Computed values

1. Sr2PVO6 (P4/mmm): DFT (PBEsol) calculated band gap 0.00 eV
2. zinc-blende boron monophosphide (F-43m): HSE06@PBE calculated band gap 1.97 eV [measured: band gap = 2.2 eV (powder, optical spectroscopy)]
3. ZnMgPI (P3m1), at 8 GPa: GW (G₀W₀@PBE) calculated band gap 2.20 eV
4. Co6TiGe4Si2 (P-6m2): r2SCAN meta-GGA calculated band gap 0.00 eV